DFT results

1. ZnSnSb$_2$ in R3m: DFT (PBEsol) cell parameter a 4.443 angstrom, c lattice constant 21.70 angstrom, volumetric mass density 5.742 g/cm3, average distance from each atom to its closest neighbor 2.680 angstrom, shortest interatomic distance d$_{min}$ 2.602 angstrom; vs measured: ZnSnSb2 (sphalerite, F-43m): density = 5.67 g/cm³
2. ZrGeTe$_4$ in Cmc2$_1$, (110)-oriented surface, 3.9 Å slab: DFT (r2SCAN) average distance from each atom to its closest neighbor 2.684 angstrom, separation of the film's two opposite outermost atomic planes 4.414 angstrom, shortest interatomic distance d$_{min}$ 2.600 angstrom
3. HfSn$_2$S$_5$Se, 2D sheet: DFT (PBE) IP 6.12 eV
4. 3R-MoTe$_2$ in R3m, 2D sheet, 1-layer slab: rev-vdW-DF2 energy of cleavage 0.36 J m-2
5. TeSe5 in P1: DFT (r2SCAN) calculated band gap 0.36 eV
6. β-GaTe, 2D sheet, number of layers: 3: DFT (LDA) energy of cleavage 0.15 J m-2
7. ScInAlN$_3$ in P$\bar{3}$m1, substitutional Pb impurity at the Sc site ($\mathrm{Pb_{Sc}}$), substituted fraction x = 1/8: DFT (r2SCAN) cell parameter a 3.140 angstrom, c lattice constant 15.40 angstrom, mean dopant–neighbour distance over the 6 closest atoms 2.356 angstrom, volumetric strain based on volume per atom 1.802 %
8. InGaAlSb$_3$ in Imm2, (100)-oriented surface, 6.6 Å slab: PET-OMAD-S (machine-learned potential) surface energy σ 0.52 J m-2
9. ScAlN$_2$ in P3m1, (11$\bar{2}$0)-oriented surface, 6.7 Å slab: DFT (PBE) (remark: doubtful: it includes the strain energy of another functional's geometry) surface energy σ 1.53 J m-2
10. bcc Mo, (111)-oriented surface, 4.6 Å slab: DFT (PBE) (remark: doubtful) electron work function 3.90 eV; vs measured: work function = 4.55 eV (bcc, single crystal, (111) face)
11. MgAl2 in P-3m1, (0001) surface, 14.3 Å film: DFT (PBEsol) average distance from each atom to its closest neighbor 2.920 angstrom, separation of the film's two opposite outermost atomic planes 12.18 angstrom, shortest interatomic distance d$_{min}$ 2.838 angstrom
12. CoNiSi$_4$ in R$\bar{3}$m: DFT (PBE) (remark: doubtful: it includes the strain energy of another functional's geometry) formation enthalpy -0.38 eV per atom
13. CoAgAs$_4$ in P2$_1$/c: DFT (PBE) density of states within about 0.4 eV of the Fermi energy 0.463 states/eV per atom
14. Ba$_3$HfPb$_2$O$_9$ in P4/mmm, neutral O vacancy ($\mathrm{V_{O}}$) (site 2 of 4), 30-site supercell: DFT (r2SCAN) (remark: doubtful) density of states within about 0.4 eV of the Fermi energy 0.052 states/eV per atom
15. InGaSe$_2$ in P3m1, 2D sheet, number of layers: 3: LDA+SOC (remark: doubtful) electron affinity χ 4.87 eV
16. Ba$_2$TiSnO$_6$ in Fm$\bar{3}$m: DFT (r2SCAN) calculated maximum gap around the Fermi energy 3.600 eV, calculated gap between the highest occupied and lowest unoccupied levels 3.600 eV
17. MgZnO$_2$ in P3m1, substitutional Ag impurity at the Zn site ($\mathrm{Ag_{Zn}}$), doped at 1 in 9, biaxially strained by +3% in the (0001) plane: DFT (LDA) net magnetic moment of the simulation cell (spin only) 1 μB, maximum atom-resolved spin moment 0.360 μB
18. Hf$_2$Ti$_3$N$_5$ in C2/m, substitutional O impurity at the N site ($\mathrm{O_{N}}$) (site 1 of 3), substituted fraction x = 1/15: DFT (LDA) (remark: doubtful: it includes the strain energy of another functional's geometry) substitution energy -1.75 eV
19. Pb$_2$ScTaO$_6$ in Amm2: PBE0 calculated maximum gap around the Fermi energy 4.612 eV, calculated gap between the highest occupied and lowest unoccupied levels 4.612 eV
20. BaHCl in P4/nmm: DFT (PBEsol) cell parameter a 4.349 angstrom, c lattice constant 7.089 angstrom, volumetric mass density 4.305 g/cm3, average distance from each atom to its closest neighbor 2.813 angstrom, shortest interatomic distance d$_{min}$ 2.628 angstrom; vs measured: a = 4.408, c = 7.202 Å (PbFCl type), density = 4.15 g/cm³ (PbFCl type)
21. Al$_2$In$_2$P$_2$AsSb in Pmm2: DFT (PBEsol) empirical-model Hv 4.856 GPa, isotropic aggregate V$_P$ 4.923 km s⁻¹, S-wave velocity of the polycrystalline material 2.694 km s⁻¹, Debye temperature Θ$_D$ from the average sound velocity 304.2 K
22. BaCu$_2$As$_2$ in I4/mmm: optB88-vdW density of states within about 0.2 eV of the Fermi energy 0.471 states/eV per atom
23. MgMnF4 in Cmmm, neutral Mg-on-Mn antisite, 24-atom cell: hybrid DFT (HSE06) calculated maximum gap around the Fermi energy 5.238 eV, calculated gap between the highest occupied and lowest unoccupied levels 5.238 eV, net magnetic moment of the simulation cell (spin only) 15 μB, maximum atom-resolved spin moment 4.661 μB
24. RbNbSe$_3$ in Pm, neutral Nb vacancy ($\mathrm{V_{Nb}}$), 30-site supercell: PBE0 calculated maximum gap around the Fermi energy 0.887 eV, calculated gap between the highest occupied and lowest unoccupied levels 0.000 eV
25. WO$_2$ in P6$_3$/mmc, neutral O vacancy ($\mathrm{V_{O}}$), 24-site supercell: revTPSS calculated maximum gap around the Fermi energy 0.500 eV, calculated gap between the highest occupied and lowest unoccupied levels 0.500 eV
26. AlB$_3$P$_4$ in C2/m, 2D sheet, 1-layer slab: rVV10 electron affinity χ 4.94 eV
27. zinc-blende BP: HSE06@PBE calculated band gap 1.99 eV; vs measured: band gap = 2.2 eV (powder, optical spectroscopy)
28. ZrMoSe$_2$Te$_2$ in Pm, neutral Se-on-Te antisite defect ($\mathrm{Se_{Te}}$) (3-fold site), 24-atom supercell, referenced to the pure elements: r2SCAN+rVV10 energy of formation -0.65 eV
29. In$_4$GaAs$_5$ in Imm2, (010)-oriented surface, 10.8 Å slab: RPBE electron affinity χ 4.16 eV
30. CdHgSTe in R3m, (11$\bar{2}$0)-oriented surface, 8.7 Å slab: DFT (LDA) IP 5.58 eV
31. MgCdSe$_2$ in I$\bar{4}$2d: PBE+D3 formation enthalpy -0.92 eV per atom
32. TiSi$_2$O$_6$ in C222, substitutional N impurity at the O site ($\mathrm{N_{O}}$) (next to 2 Si), N doping level: 4.17%: DFT (PBEsol) cell parameter a 5.157 angstrom, lattice constant b 9.404 angstrom, c lattice constant 5.858 angstrom, mean dopant–neighbour distance over the 2 closest atoms 1.683 angstrom, volumetric strain based on volume per atom 0.591 %